First-principles data

crystal, space group, case, method, result, lab value
rhombohedral silver barium selenide (Ag₂Ba₉Se₈), R-3m, treated as non-magnetic, PBE, heat of formation -1.78 eV per atom, -
tetragonal vanadium technetium bromide (VTcBr₆), P4₂/m, -, r2SCAN+U+rVV10, net magnetization 0.00 μ_B/atom, -
tetragonal tripotassium orthovanadate (K₃VO₄), I-42m, -, r²SCAN, ρ_calc 2.40 g cm⁻³; E_compound − E_competing phases 71 meV per atom; cohesive energy of the solid 4.62 eV per atom, -
orthorhombic magnesium titanium niobium nitride (Mg₂Ti₂NbN₅), Pnma, -, r²SCAN, rigidity modulus 186 GPa; elastic modulus 443 GPa, -
hexagonal scandium beryllium arsenide (ScBe₃As₃), P6₃/mmc, -, r2SCAN+rVV10, ρ_calc 4.27 g cm⁻³; cohesive energy of the solid 4.14 eV per atom; N(E_F) 0.053 per eV per atom, -
rhombohedral sodium chromium selenide (NaCrSe₂), R-3m, -, r²SCAN, exchange splitting of the conduction band minimum 0.77 eV, -
hexagonal Sr₂EuGa₆ intermetallic, P6/mmm, -, r²SCAN, largest site-resolved magnetic moment 6.86 Bohr magnetons; spontaneous magnetization 0.36 T; abs((N_↑ − N_↓)/(N_↑ + N_↓)) at E_F 26 %; energy of the lowest non-ferromagnetic order relative to the ferromagnetic state 8 meV per magnetic atom, -
Hf2TaB4N, P63/mmc, -, "the learned potential PET-MAD, at its own relaxed structure and not DFT's", MLIP-relaxed volume 10.03 Å3/atom; formation energy ΔE_f predicted by a machine-learned interatomic potential (MLIP) for its own relaxed structure -1.161 eV per atom; MLIP hull distance at the MLIP-optimized geometry 33 meV per atom, -
tetragonal Co₈Ni₃Cu₃ intermetallic, P4/mmm, -, r²SCAN, atomic volume 10.9 Å3/atom, -
tetragonal Li₃MoAl₂ intermetallic, P4/nmm, treated as non-magnetic, r²SCAN, heat of formation -0.06 eV per atom, -
orthorhombic niobium boride (Nb₃B₄), Immm, -, r²SCAN, bulk modulus of elasticity 284 GPa; rigidity modulus 214 GPa; elastic modulus 513 GPa, -
cubic niobium technetium germanide (NbTc₂Ge), Fm-3m, -, r²SCAN, atomic volume 14.9 Å3/atom, -
La2BiI5, C2/m, -, r2SCAN+D4, ρ_calc 5.80 g cm⁻³; E_compound − E_competing phases 28 meV per atom, -
monoclinic sodium titanium oxide (Na₂TiO₃), C2/m, -, r²SCAN, atomic volume 10.9 Å3/atom, -
orthorhombic CeZn₂ intermetallic, Imma, -, PBE, atomic volume 21.0 Å3/atom, volume 21.93 Å³/atom (diffraction)
Rb2NiO3, Cmcm, -, r2SCAN+rVV10, atomic volume 19.0 Å3/atom, -
monoclinic K1 O6 Si2 V1, C2/c, -, r2SCAN+U, calculated E_gap 1.49 eV, -
FeVOF5, P21, -, PBE, ρ_calc 3.17 g cm⁻³; cohesive energy of the solid 4.86 eV per atom; N(E_F) 0.23 per eV per atom, -
monoclinic lanthanum actinium silver arsenide (LaAcAg₂As₄), Cm, -, PBEsol, atomic volume 22.6 Å3/atom, -
hexagonal La1 Ni2 O6 Sb1, P6₃/m, compare: mixture, LDA, V_0 (LDA) 12.80 Å3/atom; E_form calculated within the LDA -1.871 eV per atom; maximum local magnetic moment (LDA) 1.44 Bohr magnetons, -
cubic Bi1 O3 Sb1, F-43m, -, PBE, atomic volume 19.1 Å3/atom, -
rhombohedral calcium cadmium iridium oxide (Ca₂CdIrO₆), R-3, -, r²SCAN, calculated lowest direct bandgap 0.83 eV, -
hexagonal Mg3 S1 Se1 Te1, P6₃mc, -, r2SCAN+rVV10, ρ_calc 4.07 g cm⁻³; E_compound − E_competing phases 69 meV per atom; cohesive energy of the solid 3.62 eV per atom, -
tetragonal ordered Hf₀.₅Zr₀.₅SiSe, P4/nmm, -, r²SCAN, heat of formation -1.15 eV per atom, -
CrVO4-type thallic phosphate, -, -, r²SCAN, O₂ release energy 1.30 eV per molecule; mass loss as O₂ in the first decomposition step 5.3 %, -
rhombohedral As1 Li1 Mn2 O6, R3, -, r2SCAN+U, ρ_calc 4.76 g cm⁻³; E_compound − E_competing phases 19 meV per atom, -
RbMoReAs2, Amm2, -, r²SCAN, atomic volume 28.7 Å3/atom, -
LaAg2O4, I41/a, -, r²SCAN, atomic volume 13.9 Å3/atom, -
orthorhombic lead iron oxide (Pb₂Fe₂O₅), Fdd2, -, r2SCAN+U, largest site-resolved magnetic moment 3.74 Bohr magnetons; spontaneous magnetization 0.00 T; energy of the lowest non-ferromagnetic order relative to the ferromagnetic state -130 meV per magnetic atom, -
Ag6Mg3F10, Cmmm, -, r²SCAN, atomic volume 13.5 Å3/atom, -
Fe3O4, Imma, -, r2SCAN+U, spontaneous magnetization 0.61 T; abs((N_↑ − N_↓)/(N_↑ + N_↓)) at E_F 100 %; energy of the lowest non-ferromagnetic order relative to the ferromagnetic state -177.3 meV per magnetic atom, Fe3O4 (Fd-3m): saturation magnetisation 0.603 T (bulk value)
cubic potassium thallium chloride (KTl₃Cl₄), Pm-3m, -, DD-RSH-CAM with spin-orbit coupling, calculated E_gap 3.63 eV, -